Computed values

According to r2SCAN, Sr₂ZnNSb (P2₁/m, no. 11) has an a of 7.100 angstrom, a unit cell dimension b of 4.200 angstrom and a lattice parameter c of 8.844 angstrom.

At the HSE12 level, Si₄CGe₃ (Pmm2, no. 25) shows a near-Fermi-level density of states (DOS, window half-width ≈ 0.4 eV) of 0.020 states/eV per atom.

According to PBEsol, neutral hydrogen at an interstitial site (Hᵢ) in LaCr₄Se₈ (R-3m, no. 166) (supercell size: 26 atoms) has a max. displacement of host atoms of 0.124 angstrom.

At the LDA level, the (001) surface of ZrSnO₄ (C2/c, no. 15) (3.8 Å thick) shows an EA of 4.53 eV.

According to PBEsol, the (11-20) surface of KLi₂LuSb₂ (P-3m1, no. 164) (4.6 Å thick) has a surface energy per unit area of 0.57 J/m2.

At the PET-OMat-S (machine-learned potential) level, Pd₃PtCd₂ (P4/mmm, no. 123) shows a bulk elastic modulus of 134 GPa.

At the MACE-MPA-0 (machine-learned potential) level, TaW₃B₄ (Cm, no. 8) shows a bulk elastic modulus of 378 GPa. Measurements on Ta0.25W0.75B (alloy, Cmcm) find a bulk modulus of 340 GPa (radial X-ray diffraction in a diamond-anvil cell).

According to PBEsol+DMFT, the (110) surface of MgScHfFe (P4mm) (8.6 Å film) has a maximum PM-phase persistent d-shell moment of 0.228 μB, a largest instantaneous d-shell moment m_inst of 1.747 μB and a quasiparticle mass enhancement 1/Z of 1.116.

At the HSEsol level, Y6In5Ga (Cmmm) shows a near-Fermi-level density of states (DOS, window half-width ≈ 0.4 eV) of 0.446 states/eV per atom.

At the PET-OMat-S (machine-learned potential) level, B₅PAs₃Sb (R3m, no. 160) (remark: without LO-TO splitting) shows a maximum zone-center phonon frequency (no LO-TO splitting) of 750 cm^-1.

According to PBEsol, the (001) surface of FeCo₃Ge (Cmcm, no. 63) (7.9 Å thick) has an E_vac − EF of 4.87 eV.

At the r2SCAN level, substitutional gallium on the indium site (Ga_{In}) in ZrRhNiIn (F-43m, no. 216) (site fraction 1/8) shows a near-Fermi-level density of states (DOS, window half-width ≈ 0.4 eV) of 0.748 states/eV per atom.

At the HSE06 level, LaY₂Ni₄Zn₂ (C2/m, no. 12) shows a calculated VBM–CBM gap of 0.00 eV.

According to WC, Mg₄Zn₄TeSSe₆ (Cm, no. 8) has a me* of 0.14 m_0.

At the optPBE-vdW level, a neutral Zn vacancy (6-fold site) in LaTi2Zn9 (C2/m) (36-atom cell, from the pure elements) (remark: doubtful: it includes the strain energy of another functional's geometry) shows a formation energy E_f of 0.82 eV.

According to HSE06, a neutral selenium vacancy (V_{Se}) in BaTeSe₂ (C2/c, no. 15) (relative to the pure elements, supercell of 32 atoms) (remark: doubtful: it includes the strain energy of another functional's geometry) has a formation energy E_f of 0.63 eV.